Simulation summary

Rb2PdSe2 (space group Immm) / DFT-r2SCAN / ρ: 4.88 g/cm^3 / decomposition energy (negative if stable): -42 meV atom⁻¹ / cohesive energy Ec: 3.18 eV atom⁻¹
NaV2O4 (space group Pmc21) / r²SCAN+U / volume per atom: 10 Å3/atom; vs measured: NaV2O4 (C2/c): volume = 11.58 Å³/atom (293 K, diffraction)
orthorhombic RbUF6 (space group Cmme, orthorhombic) / r²SCAN+rVV10 / net magnetic moment μ: 0.0 μB per atom
rhombohedral Mn3Ni6Zn4Sb7 (space group R3, rhombohedral) / DFT-r2SCAN / maximum local magnetic moment: 3.93 μB / saturation magnetization: 0.41 T / Fermi-level spin polarization magnitude: 12 % / min(E_non-FM) − EFM: 46 meV per magnetic atom